Computed values

In experiments on Ba (Im-3m), the C44 is 9.5 GPa (300 K, inelastic neutron scattering). Calculations on Ba (Im-3m) with PBE yield a C33 of 11.8 GPa, a C44 of 10.3 GPa and a C66 of 10.3 GPa.
Measurements on CsBi4Te6 (C2/m) find a band gap of 0.08 eV (approximate). Calculations on monoclinic CsBi4Te6 (#12) (using the r2SCAN-rVV10 relaxed structure) with G0W0 from HSE06 yield a theoretical smallest direct gap of 0.83 eV.
As measured, CsSnCl3 (Pm-3m) has a volume of 33.35 Å³/atom (diffraction). Calculations on cubic CsSnCl3 with optB86b-vdW yield a cell volume per atom of 34.0 Å3/atom.
Measurements on GdFeO3 (Pnma) find a band gap of 2.21 eV (powder, UV-vis absorption). Calculations on gadolinium orthoferrite (GdFeO3) with r2SCAN yield a theoretical smallest direct gap of 1.68 eV.